{"compound": "hexagonal CdSe", "system": "-1% axial strain in the [0001] direction", "method": "bond-order (force field)", "frequency of the lowest Γ-point optical mode (negative values denote imaginary frequencies) [cm-1]": 60.38}
{"compound": "AlNbO4", "space_group": "#60", "system": "under biaxial strain of +2.4% in the (001) plane, other dimensions fixed", "method": "DFT-r2SCAN", "frequency of the lowest Γ-point optical mode (negative values denote imaginary frequencies) [cm-1]": -69.60, "mean electronic dielectric constant ε_∞": 5.074, "directionally averaged long-wavelength refractive index": 2.253}
{"compound": "SiC3", "space_group": "#44", "system": "+1% axial strain in the [100] direction", "method": "GFN1-xTB (tight binding)", "atomic volume [Å3/atom]": 8}
{"compound": "K4CdP2", "space_group": "#166", "system": "-1.6% axial strain in the [11-20] direction", "method": "SevenNet-l3i5 (machine-learned potential)", "atomic volume [Å3/atom]": 36}
{"compound": "MoReSe4", "system": "sheet, +0.8% uniaxial strain in its plane, at right angles to a shortest lattice vector", "method": "DFT-PBE", "a [Å]": 3.238, "lattice constant b [Å]": 5.833, "average nearest-neighbour interatomic distance [Å]": 2.525, "thickness excluding van der Waals radii [Å]": 3.568, "min. Mo–1NN distance [Å]": 2.539, "longest Mo bond length in the first coordination shell [Å]": 2.615}
{"compound": "Ca2HfSnO6", "space_group": "Pmm2", "method": "DFT-r2SCAN", "remark": "doubtful", "orientationally averaged effective hole mass (harmonic average) [m₀]": 1.605}
{"compound": "Sr2ScMnO5F", "space_group": "#47", "method": "MACE-MPA-0 (machine-learned potential)", "remark": "not the ground state", "frequency of the lowest Γ-point optical mode (negative values denote imaginary frequencies) [cm-1]": -65.07}
{"compound": "Sn3S2Se", "space_group": "#164", "system": "lattice fixed to that of Pb3S2Se", "method": "MACE-MPA-0 (machine-learned potential)", "frequency of the lowest Γ-point optical mode (negative values denote imaginary frequencies) [cm-1]": -90.11}
{"compound": "HfW3S4O4", "space_group": "Cmmm", "method": "DFT-r2SCAN", "remark": "doubtful: it includes the strain energy of another functional's geometry", "enthalpy of formation [eV per atom]": -1.4}
{"compound": "KCo2Mg9", "space_group": "P6/mmm", "method": "optB88-vdW", "enthalpy of formation [eV per atom]": 0.1}
{"compound": "hexagonal Co2Ge", "space_group": "#194", "method": "WC+SOC", "near-Fermi-level density of states (DOS, window half-width ≈ 0.2 eV) [states/eV per atom]": 1.038}
{"compound": "ordered W0.5Mo0.5O3", "system": "2D slab", "method": "PBEsol+U", "conduction-band effective mass [m₀]": 0.36}
{"compound": "HfTiSn2O8", "space_group": "#156", "system": "+1.5% [0001] uniaxial strain, lateral dimensions fixed", "method": "MACE-MPA-0 (machine-learned potential)", "ΔE vs. the undeformed cell [meV/atom]": 2.080, "σ_uniaxial (tensile > 0) [GPa]": 1.532}
{"compound": "L12 Ti3Al", "method": "RPBE", "near-Fermi-level density of states (DOS, window half-width ≈ 0.2 eV) [states/eV per atom]": 0.947, "average Fermi velocity [10⁵ m/s]": 2.351}
{"compound": "In2AlP2As", "space_group": "#156", "method": "DFT-PBEsol", "enthalpy of formation [eV per atom]": -0.3}
{"compound": "Ga3Al2N3As2", "space_group": "#160", "method": "MACE-MPA-0 (machine-learned potential)", "frequency of the lowest Γ-point optical mode (negative values denote imaginary frequencies) [cm-1]": 40.92}
{"compound": "alpha-SrSi2", "experiment": "Debye temperature = 380 K (polycrystal, from elastic constants, quoted from Hashimoto et al.)", "method": "PET-OMat-S (machine-learned potential)", "θ_D from elastic constants [K]": 344.4}
{"compound": "La2O3", "space_group": "P-3m1", "system": "+2.4% biaxial strain in the (10-10) plane, other dimensions held", "method": "DFT (LDA)", "average nearest-neighbour interatomic distance [Å]": 2.427, "min. O–1NN distance [Å]": 2.362, "longest O bond length in the first coordination shell [Å]": 2.744}
{"compound": "TaSSe", "space_group": "#186", "method": "DFT (LDA)", "atomic volume [Å3/atom]": 20}
{"compound": "cubic perovskite KNiF3", "space_group": "Pm-3m", "system": "+3% biaxial strain in the (001) plane", "method": "DFT-r2SCAN", "magnetic moment per atom [μB/atom]": 0.0}
{"compound": "TiSiC2", "space_group": "P3m1", "method": "DFT-PBE", "conduction-band effective mass [m₀]": 0.87}
{"compound": "NaCuSc2Te4", "space_group": "#123", "method": "AM05", "remark": "without LO-TO splitting", "top zone-centre optical mode [cm-1]": 247}
{"compound": "AuTe2I", "space_group": "#51", "system": "-1.6% axial strain in the [010] direction", "method": "PBE+D3", "calculated bandgap energy [eV]": 0.0}
{"compound": "CdZn2Te3", "space_group": "#156", "method": "DFT-PBE", "atomic volume [Å3/atom]": 31}